Computed values

| Compound | Symmetry | Method | Result | experiment |
|---|---|---|---|---|
| monoclinic CuFeNa2O4 | P2/m, #10 | r²SCAN+U shifted to the HSE06 gap | calculated onset above band gap 0.75 eV; onset of direct absorption at 10 per μm 2.74 eV; direct absorption at 589 nm 0.35 per μm; efficiency of an ideal solar cell 0.5 μm thick by direct absorption 11.5 % | - |
| monoclinic Ce2Cs3S6Y | C2/m, #12 | r²SCAN+rVV10 shifted to the HSE06 gap | refractive index at long wavelengths 2.01; electronic permittivity 4.05; refractive index at 589 nm 2.07; birefringence at long wavelengths 0.060; birefringence at 589 nm 0.071; Abbe number 23 | - |
| rhombohedral As3InZn4 | R-3m, #166 | r²SCAN | resistivity times mean free path along worst axis 74.4 ×10⁻¹⁶ Ω m² | - |
| Ca2Au2Zn | Immm | r²SCAN | elastic constant (C44) 20.1 GPa; elastic constant (C55) 23.8 GPa; elastic constant (C66) 38.6 GPa | - |
| orthorhombic PtRh3Sn2 | Pmc2_1, #26 | r²SCAN | mean Bader charge (Rh) -0.41 e; mean Bader charge (Pt) -0.61 e; mean Bader charge (Sn) 0.92 e | - |
| trigonal Al2Ni3Ti | P-3m1, #164 | r²SCAN | plasma frequency 3.27 eV; rms Fermi velocity 3.05 ×10⁵ m/s; resistivity times mean free path 15.7 ×10⁻¹⁶ Ω m²; lowest plasma frequency 3.18 eV; highest plasma frequency 3.32 eV; resistivity times mean free path along best axis 15.0 ×10⁻¹⁶ Ω m² | - |
| Cd3BeO4 | Pmn21 | r²SCAN | mean Bader charge (Cd) 1.20 e; mean Bader charge (Be) 1.76 e; mean Bader charge (O) -1.34 e | - |
| tetragonal Ba2Pt4Sn3Y | P-4m2, #115 | r²SCAN | states at the Fermi level 0.47 per eV per atom | - |
| Pd3Cu7 | C2/m | r²SCAN | permittivity at 633 nm (ε1) -10; permittivity at 633 nm (ε2) 16 | - |
| orthorhombic CdCu2GeS2Te2 | Fmm2, #42 | r²SCAN | bulk over shear modulus 2.49; longitudinal sound speed 4.12 km/s; transverse sound speed 2.11 km/s; mean sound speed 2.36 km/s; Debye temperature 244 K; minimum lattice thermal conductivity 0.56 W/(m K) | - |
| Ba3Zn2(BO3)3F | Pnma | r²SCAN | r2SCAN gap without the coupling 4.21 eV | - |
| hexagonal AsBiP2Zr4 | P-6m2, #187 | r²SCAN | electrons per atom (filled shells, Zr 4d) 3.1; band centre from the Fermi level (filled shells, Zr 4d) -2.80 eV; electrons per atom (filled shells, Bi 6s) 1.6; band centre from the Fermi level (filled shells, Bi 6s) -11.20 eV; electrons per atom (filled shells, Bi 6p) 3.6; band centre from the Fermi level (filled shells, Bi 6p) -2.80 eV | - |
| KI | Fm-3m | GW (G0W0@r²SCAN) | calculated band gap 6.57 eV | band gap = 6.2 eV (rocksalt) |
| NaTl3MnCl6 | R-3c | r²SCAN+U+rVV10 shifted to the HSE06 gap | refractive index at long wavelengths 1.95; electronic permittivity 3.81; refractive index at 589 nm 2.01; birefringence at long wavelengths 0.034; birefringence at 589 nm 0.041; Abbe number 25 | - |
| TaMnRuIr | F-43m | r²SCAN | site moments (Mn) 3.97 μB; site moments (Ru) 0.52 μB; site moments (Ir) 0.36 μB | - |
| tetragonal CrIr2W | I4/mmm, #139 | r²SCAN | absorption of a small sphere in water (400 to 700 nm) 7.6 μm²/μm³; absorption of a small sphere in water (700 to 1350 nm) 3.8 μm²/μm³ | - |
| monoclinic CGd3I3 | P2_1/m, #11 | r²SCAN+rVV10 | elastic constant (C11) 69.3 GPa; elastic constant (C12) 26.7 GPa; elastic constant (C13) 17.0 GPa; elastic constant (C22) 96.9 GPa; elastic constant (C23) 9.7 GPa; elastic constant (C33) 60.2 GPa | - |
| rhombohedral Al3PtTa2 | R-3m, #166 | r²SCAN | nearest neighbours (Pt–Al) 2.51 Å; nearest neighbours (Ta–Ta) 2.92 Å | - |
| monoclinic Cl3FH2K6 | C2/m, #12 | r²SCAN+rVV10 | field gradient Vzz (H) -0.026 ×10²¹ V/m²; field gradient's asymmetry (H) 0.17; quadrupole coupling size (H) 0.0018 MHz; highest NQR line (H) 0.0014 MHz; field gradient Vzz (F) -0.49 ×10²¹ V/m²; field gradient's asymmetry (F) 0.90 | - |
| trigonal Co2In3La9 | P-3m1, #164 | r²SCAN | formation energy -0.33 eV per atom | - |
| Ag2ZnP2O7 | P42/mnm | r²SCAN | hole mass (in the ab plane) 21 m_e; hole mass (along c) 38 m_e | - |
| tetragonal Ba2HfS2Te2 | I4/mmm, #139 | r²SCAN+rVV10 | mean Bader basin volume (Ba) 27.3 Å³; mean Bader basin volume (Hf) 12.9 Å³; mean Bader basin volume (Te) 47.9 Å³; mean Bader basin volume (S) 26.8 Å³ | - |
| anti-Th3P4-type Gd4Sb3 | - | r²SCAN+rVV10 | mean Bader charge (Gd) 1.33 e; mean Bader charge (Sb) -1.77 e | - |
| rhombohedral NiPtTe3 | R-3m, #166 | r²SCAN+rVV10 | shear modulus 27.8 GPa; Young's modulus 71.5 GPa; Poisson ratio 0.29; density 9.22 g/cm³; hydrostatic bulk modulus 45.9 GPa; universal anisotropy index 3.1 | - |
| monoclinic AcMnO6Te | Cc, #9 | r²SCAN+U | other spins edge below the valence band top 1.74 eV; other spins edge above the conduction band bottom 0.85 eV | - |
| K2ScNpSe4 | P2/m | r²SCAN+rVV10 | other spins edge below the valence band top 1.60 eV; other spins edge above the conduction band bottom 0.17 eV | - |
| triclinic C10H12Br4Cl2CuN2O | P-1, #2 | r²SCAN+rVV10 | nearest neighbours (H–O) 0.97 Å; nearest neighbours (N–H) 1.03 Å; nearest neighbours (H–C) 1.08 Å; nearest neighbours (C–C) 1.38 Å; nearest neighbours (C–Cl) 1.71 Å; nearest neighbours (Cu–Br) 2.36 Å | - |
| V4CAs2N | P-3m1 | r²SCAN | states at the Fermi level per eV per atom of its element (V 3d) 1.14; states at the Fermi level per eV per atom of its element (C 2p) 0.064; states at the Fermi level per eV per atom of its element (As 4s) 0.014; states at the Fermi level per eV per atom of its element (As 4p) 0.18; states at the Fermi level per eV per atom of its element (N 2p) 0.13 | - |
| monoclinic Cl8K2TlU | P2/m, #10 | r²SCAN+U | electron effective mass 17.00 electron masses | - |
| Na5AuO2Se | P4/mmm | r²SCAN | mean Bader charge (Na) 0.85 e; mean Bader charge (Au) 0.04 e; mean Bader charge (O) -1.31 e; mean Bader charge (Se) -1.64 e | - |
| monoclinic Br4InK2Rb | P2/m, #10 | r²SCAN+rVV10 | electrons per atom (filled shells, Rb 4p) 6.0; band centre from the valence band top (filled shells, Rb 4p) -9.93 eV; electrons per atom (filled shells, K 3p) 6.0; band centre from the valence band top (filled shells, K 3p) -12.68 eV; electrons per atom (filled shells, In 5s) 1.9; band centre from the valence band top (filled shells, In 5s) -2.18 eV | - |
| Ti3InAl2 | P4/mmm | r²SCAN | interband ε2 (3 eV) 13; interband ε2 (5 eV) 12 | - |